Computed values

Formula & Symmetry & Case & Method & Remark & Result & experiment \\
\hline
K$_4$OI$_2$ & I4/mmm & -2% (100) biaxial strain & PBE & - & unit-cell parameter c 17.38 Å; D$_{calc}$ 2.864 g cm⁻³; average nearest-neighbour interatomic distance 2.881 Å; shortest I–neighbor distance in the first coordination shell 3.554 Å; longest I bond length in the first coordination shell 3.772 Å; ε$_⊥$ (normal to the (100) plane) 1.020 % & - \\
ordered YIn$_{0.5}$Ga$_{0.5}$O$_3$ & P-6m2 & [11-20] axis strained uniaxially by +1% & PBEsol & - & unit-cell parameter c 11.76 Å; D$_{calc}$ 5.766 g cm⁻³; average nearest-neighbour interatomic distance 2.056 Å; shortest In–neighbor distance in the first coordination shell 2.078 Å; longest In bond length in the first coordination shell 2.118 Å; average transverse strain -0.352 % & - \\
SbI3 & P63 & -3.6% uniaxial strain along [11-20] & r²SCAN+D3(BJ) & - & unit-cell parameter c 7.269 Å; D$_{calc}$ 4.880 g cm⁻³; average nearest-neighbour interatomic distance 2.802 Å; shortest I–neighbor distance in the first coordination shell 2.798 Å; longest I bond length in the first coordination shell 3.453 Å; average transverse strain 0.992 % & unstrained SbI3 (R-3): density = 4.85 g/cm³ (299 K) \\
ordered LiTa$_{0.5}$Nb$_{0.5}$O$_3$ & R-3 & -2% (10-10) biaxial strain & PBE & - & unit-cell parameter c 13.57 Å; D$_{calc}$ 6.031 g cm⁻³; average nearest-neighbour interatomic distance 1.969 Å; shortest O–neighbor distance in the first coordination shell 1.959 Å; longest O bond length in the first coordination shell 1.994 Å; ε$_⊥$ (normal to the (10-10) plane) 1.342 % & - \\
LiSbO$_3$ & R-3 & -3% (11-20) biaxial strain & PBE & - & unit-cell parameter c 14.34 Å; D$_{calc}$ 5.176 g cm⁻³; average nearest-neighbour interatomic distance 1.999 Å; shortest O–neighbor distance in the first coordination shell 1.984 Å; longest O bond length in the first coordination shell 2.091 Å; ε$_⊥$ (normal to the (11-20) plane) 1.600 % & unstrained LiSbO3 (R-3): c = 14.57 Å (powder) \\
tetragonal PbTiO3 & P4mm & +2.4% uniaxial strain along [100] & PBE & - & unit-cell parameter c 4.671 Å; D$_{calc}$ 7.168 g cm⁻³; average nearest-neighbour interatomic distance 1.995 Å; shortest O–neighbor distance in the first coordination shell 1.744 Å; longest O bond length in the first coordination shell 2.024 Å; average transverse strain -1.218 % & unstrained PbTiO3 (tetragonal perovskite, P4mm): a = 3.899, c = 4.153 Å; unstrained PbTiO3 (tetragonal, P4mm): density = 7.95 g/cm³ (single crystal, 293 K) \\
ordered Hf$_{0.5}$Zr$_{0.5}$O$_2$ & P-4m2 & -1.2% (100) biaxial strain & PBE & - & unit-cell parameter c 5.199 Å; D$_{calc}$ 8.222 g cm⁻³; average nearest-neighbour interatomic distance 2.068 Å; shortest Hf–neighbor distance in the first coordination shell 2.058 Å; longest Hf bond length in the first coordination shell 2.077 Å; ε$_⊥$ (normal to the (100) plane) 0.963 % & - \\
CuBr-IV & - & +0.75% (001) biaxial strain & PBE+D3(BJ) & doubtful: the cell may not be fully relaxed & unit-cell parameter c 5.742 Å; D$_{calc}$ 5.672 g cm⁻³; average nearest-neighbour interatomic distance 2.509 Å; shortest Cu–neighbor distance in the first coordination shell 2.509 Å; ε$_⊥$ (normal to the (001) plane) 0.021 % & unstrained CuBr (γ, F-43m): density = 5.132 g/cm³ (289 K, pycnometry) \\
ordered Sr$_{0.5}$Ca$_{0.5}$RuO$_3$ & I-42m & -1.5% (100) biaxial strain & PBE & - & unit-cell parameter c 7.883 Å; D$_{calc}$ 5.940 g cm⁻³; average nearest-neighbour interatomic distance 2.081 Å; shortest Ru–neighbor distance in the first coordination shell 1.970 Å; longest Ru bond length in the first coordination shell 2.000 Å; ε$_⊥$ (normal to the (100) plane) 1.570 % & - \\
Ba3ZrTi2O9 & P4/mmm & -1.5% biaxial strain in the (100) plane & PBEsol & - & unit-cell parameter c 11.89 Å; D$_{calc}$ 6.336 g cm⁻³; average nearest-neighbour interatomic distance 2.135 Å; shortest Ba–neighbor distance in the first coordination shell 2.768 Å; longest Ba bond length in the first coordination shell 2.928 Å; ε$_⊥$ (normal to the (100) plane) 0.964 % & - \\
ordered Mg$_{0.5}$Hg$_{0.5}$Se & R3m & +2% (10-10) biaxial strain & LDA & - & unit-cell parameter c 20.90 Å; D$_{calc}$ 5.841 g cm⁻³; average nearest-neighbour interatomic distance 2.586 Å; shortest Hg–neighbor distance in the first coordination shell 2.637 Å; longest Hg bond length in the first coordination shell 2.649 Å; ε$_⊥$ (normal to the (10-10) plane) -2.222 % & - \\
Ag3CuNi2Sn2 & P-4m2 & +1.6% uniaxial strain along [100] & PBE & - & unit-cell parameter c 6.768 Å; D$_{calc}$ 9.437 g cm⁻³; average nearest-neighbour interatomic distance 2.739 Å; shortest Sn–neighbor distance in the first coordination shell 2.710 Å; longest Sn bond length in the first coordination shell 3.219 Å; average transverse strain -0.657 % & - \\
Zr3GeO8 & I-42m & +1% uniaxial strain along [100] & PBE & - & unit-cell parameter c 10.54 Å; D$_{calc}$ 5.852 g cm⁻³; average nearest-neighbour interatomic distance 1.963 Å; shortest Zr–neighbor distance in the first coordination shell 2.053 Å; longest Zr bond length in the first coordination shell 2.236 Å & unstrained Zr3GeO8 (I-42m): a = 5.005, c = 10.55 Å (neutron diffraction) \\
alpha-NaAlO$_2$ & R-3m & [1-100] axis strained uniaxially by +0.5% & PBE & - & unit-cell parameter c 16.07 Å; D$_{calc}$ 3.476 g cm⁻³; average nearest-neighbour interatomic distance 2.057 Å; shortest Al–neighbor distance in the first coordination shell 1.955 Å; longest Al bond length in the first coordination shell 1.964 Å; average transverse strain -0.094 % & NaAlO2 (α-NaFeO2 type, R-3m): a = 2.868, c = 15.88 Å (high-pressure form, synthesised at 110 kbar and 900 C), density = 3.61 g/cm³ (high-pressure form, synthesised at 110 kbar and 900 C) \\
ordered In$_{0.25}$Ga$_{0.75}$Te & P3m1 & [1-100] axis strained uniaxially by +1.5% & rVV10 & doubtful & unit-cell parameter c 16.83 Å & - \\
KAg$_2$NbS$_4$ & I-42m & - & PBE & doubtful & unit-cell parameter c 9.442 Å & - \\
T2-V$_5$B$_2$Si & - & [100] axis strained uniaxially by -1.2% & r²SCAN & - & unit-cell parameter c 10.74 Å; D$_{calc}$ 5.739 g cm⁻³; average nearest-neighbour interatomic distance 2.164 Å; shortest Si–neighbor distance in the first coordination shell 2.443 Å; longest Si bond length in the first coordination shell 2.684 Å; average transverse strain 0.234 % & unstrained V5B2Si (T2, I4/mcm): a = 5.81, c = 10.79 Å (X-ray powder diffraction) \\
SiCO$_4$ & Cmmm & under an applied pressure of 5 GPa & LDA & doubtful & unit-cell parameter c 2.442 Å; average nearest-neighbour interatomic distance 1.630 Å; shortest O–neighbor distance in the first coordination shell 1.591 Å; longest O bond length in the first coordination shell 1.754 Å & - \\